Computed values

Task: estimate the r2SCAN+rVV10+SOC result for ordered ZnS0.25Se0.75 (space group I-42m) (+2% uniaxial strain along [001]).
Answer: volume 21.7 Å³ per atom

Task: estimate the DFT (PBEsol) result for Al2NP (space group P3m1) (at 5 GPa).
Answer: volume 14.4 Å³ per atom

Task: estimate the PET-OMat-S+D3(BJ) (machine-learned potential) result for LaAgCdSb2 (space group P3m1) (at 1 GPa).
Answer: volume 27.3 Å³ per atom

Q: What does PBE0 give for NaAlAsH (space group P63mc) (at 3 GPa)?
A: The volume is 17.4 Å³ per atom.

Q: What does DFT (PBEsol) give for α-potassium bifluoride?
A: The volume is 13.3 Å³ per atom.
Experimentally, it has a volume of 13.68 Å³/atom (diffraction).

Task: estimate the SevenNet-0+D3(BJ) (machine-learned potential) result for In2LiNbO6 (space group R3).
Answer: volume 12.2 Å³ per atom

Q: What does DFT (r2SCAN) give for AgCu3MgSc (space group R3m)?
A: The volume is 15.5 Å³ per atom.

Q: What does r2SCAN+D3(BJ)-ATM give for half-Heusler GePtTi (+1.5% uniaxial strain along [110])?
A: The volume is 17.5 Å³ per atom.

Q: What does MS0 give for Al2Ga2N3P (space group Cmm2) (+1% biaxial strain in the (001) plane)?
A: The volume is 13.1 Å³ per atom.

Task: estimate the PET-MAD-S 1.6 (machine-learned potential) result for AgCs2CuPo2 (space group P-4m2).
Answer: volume 36.3 Å³ per atom

Q: What does r2SCAN+SOC give for Ga4SrZn (space group P6/mmm)?
A: The volume is 20.6 Å³ per atom.

Q: What does OFR2 give for Ag4SbSn (space group P4/mmm)?
A: The volume is 19.8 Å³ per atom.

Q: What does DFT (LDA) give for ε-dititanium nitride?
A: The volume is 11.8 Å³ per atom.
Measurements on it find a volume of 12.37 Å³/atom (diffraction).

Q: What does DFT (PBEsol) give for AgSe2Tl (space group R-3m) (-1.2% biaxial strain in the (11-20) plane)?
A: The volume is 22.3 Å³ per atom.
Experimentally, unstrained AgSe2Tl (P-31m) has a volume of 28.01 Å³/atom (diffraction).

Task: estimate the DFT (r2SCAN) result for L21 AlTiZr2 (remark: doubtful).
Answer: volume 20.1 Å³ per atom

Q: What does DFT (r2SCAN) give for C5Si4Zr (space group I-4)?
A: The volume is 11.4 Å³ per atom.